First-principles data

Compound & Symmetry & System & Method & Remark & Result & observed \\
\hline
PbO & - & atomically thin sheet & PBEsol & - & electron affinity 2.1 eV & - \\
Bi2SeTe2 & - & atomically thin sheet & PBE & - & hole mass (harmonic mean over directions) 0.524 m_e & - \\
Ir2GeSi2 & I4/mmm, tetragonal & +2.25% biaxial strain in the (001) plane & PBEsol & - & density of states within about 0.2 eV of the Fermi level 0.459 states/eV per atom; energy relative to the unstrained cell 15.09 meV/atom; mean in-plane stress, positive in tension 6.463 GPa & - \\
NaCl-type SrTe & - & +1% uniaxial strain along [111] & PBE & - & static permittivity 12 & - \\
TiN & - & - & PBEsol & - & elastic constant C44 168.0 GPa; Poisson's ratio (Hill average) 0.231; longitudinal speed of sound in a polycrystal 10.16 km/s; transverse speed of sound in a polycrystal 6.014 km/s; elastic Debye temperature 942.1 K & C44 170 GPa (cubic), Poisson's ratio 0.25, longitudinal speed of sound 9.4 km/s (Brillouin scattering), transverse speed of sound 5.72 km/s (Brillouin scattering), Debye temperature 636 K (rock-salt (B1)) \\
Mo4Se3 & R-3m, rhombohedral & - & PBE+D3(BJ) & - & density of states within about 0.2 eV of the Fermi level 0.647 states/eV per atom & - \\
Rh2Ni3Al10 & P4/mmm, tetragonal & +4.5% biaxial strain in the (001) plane & PBEsol & - & lowest optical phonon at the zone centre (negative if imaginary) 56.42 cm⁻¹ & - \\
Ba2ZrPbO6 & Fm-3m, cubic & - & PBE & - & mean electron mass 0.36 electron masses & - \\
Mg2Zn3O5 & Cm, monoclinic & - & r2SCAN & - & energy of formation -2.2 eV per atom & - \\
Fe3CoPt3Ni5 & Pmm2, orthorhombic & - & LDA & doubtful: it includes the strain energy of another functional's geometry & energy of formation -0.1 eV per atom & - \\
PtTaVS6 & - & atomically thin sheet & LDA & - & calculated band gap 0.0 eV & - \\
tetragonal SrTiO3 & I4/mcm, tetragonal & -3% biaxial strain in the (001) plane, other dimensions held & LDA & - & mean electron mass 0.61 electron masses & unstrained SrTiO3 (I4/mcm): electron mass 1.5 m_e (single crystal, quantum oscillations) \\
WMoRu6 & P-6m2 & - & MACE-MPA-0 (machine-learned potential) & - & volume 14 Å³ per atom & - \\
Ti2SeTe3 & P3m1, trigonal & - & PBE+D3(BJ) & - & elastic constant C33 47.43 GPa; elastic constant C44 8.19 GPa; Poisson's ratio (Hill average) 0.346 & - \\
CoAsO3 & R3c, rhombohedral & +3% biaxial strain in the (0001) plane, other dimensions held & PBEsol & doubtful: the gap is so narrow that the bands may be crossed or inverted & calculated smallest direct gap 0.330 eV & - \\
Al2TaNbN4O2 & P1, triclinic & -2.4% uniaxial strain along [100] & PBE & - & longest distance from N to its first shell of neighbours 1.975 Å; mean transverse strain 0.639 % & - \\
Zr & Fm-3m & - & WC & - & density of states within about 0.2 eV of the Fermi level 1.438 states/eV per atom; mean Fermi velocity 5.052 10⁵ m/s & - \\
Bi3SbTe6 & R3m, rhombohedral & - & GFN1-xTB (tight binding) & - & volume 30 Å³ per atom & - \\
scheelite-type HfGeO4 & - & +6.75% shear strain between [100] and [001] & r2SCAN & - & energy relative to the unstrained cell 12.32 meV/atom; shear stress 5.599 GPa & - \\
In3AlN4 & P3m1, trigonal & - & LDA & - & volume 14 Å³ per atom & - \\
InTe & - & atomically thin sheet, on the lattice of InSe & PBE+D3(BJ)+SOC & - & ionization potential 4.5 eV & - \\
Pt2Ni3Ge2Si3 & P3m1, trigonal & - & r2SCAN & - & density of states within about 0.2 eV of the Fermi level 0.431 states/eV per atom & - \\
Eu2Cd6Al3 & R-3c, rhombohedral & - & PBE+U & - & volume 24 Å³ per atom & - \\
Ga2NSb & P3m1, trigonal & - & PBE & - & density of states within about 0.4 eV of the Fermi level 0.308 states/eV per atom & - \\
wurtzite InP & P63mc & - & r2SCAN & - & mean electron mass 0.08 electron masses & InP (P63mc): electron mass 0.078 m_e (nanostructure, along c, magneto-photoluminescence up to 29 T) \\
Hg3ZnSe2TeS & Pm, monoclinic & -2% biaxial strain in the (001) plane & MACE-MPA-0 (machine-learned potential) & - & energy relative to the unstrained cell 4.992 meV/atom; mean in-plane stress, positive in tension -1.052 GPa & - \\
CsPbCl2Br & P4/mmm, tetragonal & +2.4% biaxial strain in the (100) plane & PBEsol+D3(BJ) & - & energy relative to the unstrained cell 7.751 meV/atom; mean in-plane stress, positive in tension 1.412 GPa & - \\
In3Al2GaSe4Te2 & - & atomically thin sheet & PBE+D4 & - & ionization potential 5.5 eV & - \\
CrI2 & P2_1, monoclinic & +3% biaxial strain in the (010) plane & PBE+D3(BJ) & - & volume 33 Å³ per atom & unstrained CrI2 (Cmc21): volume 33.43 Å³/atom (diffraction) \\
Ca2ZrTiO6 & Amm2, orthorhombic & on the lattice of Sr2ZrTiO6 & WC & doubtful & hole mass (harmonic mean over directions) 1.610 m_e & - \\
Hf3S3Te2Se & P31m & -1% uniaxial strain along [11-20] & PBE+D3(BJ) & - & mean transverse strain 0.180 % & - \\
SnSi2 & P3m1 & - & PBE0 & - & calculated band gap 1.1 eV & - \\